HSE06 run on BaSrMnZn2As2O2 (I4mm), +0.5% isotropic strain within the (001) plane finished: magnetic moment per atom = 0.5 Bohr magnetons per atom
PBEsol run on Hf5CoZn4 (P4/mmm) finished: bulk modulus B_0 = 135 GPa
PET-MAD-S 1.6 (machine-learned potential) run on Au2CuP (P4/mmm) finished: bulk modulus B_0 = 138 GPa
DD-PBE0 run on CdBH5 (C2/c), (001) biaxial strain, ε_∥ = -1.5%, ε_⊥ = 0 finished: theoretical minimum direct energy gap = 4.332 eV
PBEsol run on NbW4Mo5 (P4/mmm), -1% [001] uniaxial strain finished: strain energy E_s = 2.322 meV/atom, uniaxial tensile stress (negative in compression) = -4.554 GPa
GFN1-xTB (tight binding) run on NbS (Fm-3m) finished: V/N = 18 A^3/atom [experiment: NbS (P-6m2): volume 15.55 Å³/atom (diffraction)]
PET-MAD-S 1.6 (machine-learned potential) run on WTaSe4 (Cmm2) (remark: doubtful: it includes the strain energy of another functional's geometry) finished: E_form = -0.8 eV/atom
r2SCAN run on Cr2Ni2AgAu3 (Fmmm), cell parameters taken from Cr2Pd2AgAu3 finished: mean NN distance = 2.830 Å, ⟨d⟩ from the Ni site to its 12 NNs = 2.838 Å
PBEsol+DMFT run on Hf2FeSi (Pmmn) finished: maximum dynamically screened moment of a d shell in the paramagnetic state = 0.426 Bohr magnetons, instantaneous d-shell moment (maximum over sites) = 1.815 Bohr magnetons, quasiparticle mass enhancement factor m*/m_b = 1.329
r²SCANh run on C10H4F2O2Se (Pnma) finished: theoretical minimum direct energy gap = 4.303 eV
r2SCAN run on HfCuIr2Co2Al2 (P-4m2), +1.5% biaxial strain in the (001) plane finished: V/N = 14 A^3/atom
MACE-MPA-0 (machine-learned potential) run on ordered Mg0.25Cd0.75O (P-4m2) finished: V/N = 16 A^3/atom
HSE06+D3(BJ) run on C8H22N2O20 (P-1), at 4.5 GPa (remark: doubtful) finished: harmonic average of the effective mass of holes over crystal directions = 2.261 m₀
r2SCAN run on Ni7PtSn8 (P-3m1), -1.5% [1-100] uniaxial strain finished: average DOS within approximately ±0.4 eV of the Fermi level = 0.437 states/eV per atom, strain energy E_s = 1.343 meV/atom, uniaxial tensile stress (negative in compression) = -1.717 GPa
MACE-MPA-0+D3(BJ) (machine-learned potential) run on Cd2Al2Te5 (P-3m1) (remark: without LO-TO splitting) finished: maximum zone-center phonon frequency (no LO-TO splitting) = 343 cm^-1
r2SCAN run on ZnAl4As4S (R3m) finished: elastic tensor component C13 = 37.69 GPa, elastic tensor component C33 = 150.4 GPa, elastic tensor component C44 = 37.66 GPa, polycrystalline Poisson's ratio ν (Hill average) = 0.260, longitudinal sound velocity v_l (polycrystalline) = 5.919 km/s, transverse wave speed c_T in a polycrystalline solid = 3.371 km/s